Calculated properties

| Formula | Space group | System | Functional | net spin moment [Bohr magnetons per atom] | experiment |
|---|---|---|---|---|---|
| ZnMnF6 | P312, no. 149 | - | vdW-DF-cx | 0.38 | ZnMnF6 (LiSbF6 type, R-3): saturation moment per atom 0.359 μB (4.2 K, magnetization vs 1/H) |
| DyCo3B2 | P6/mmm, no. 191 | - | GGA-PBEsol | 0.88 | saturation moment per atom 1.573 μB (magnetization at 4.2 K up to 7 T) |
| NiAs-type chromium(II) telluride | - | - | MS0 | 2.00 | saturation moment per atom 1.15 μB (NiAs-type hexagonal, 2 K, vibrating sample magnetometry) |
| MgMnF6 | Fm-3m, no. 225 | ferromagnetic alignment | optPBE-vdW | 0.38 | - |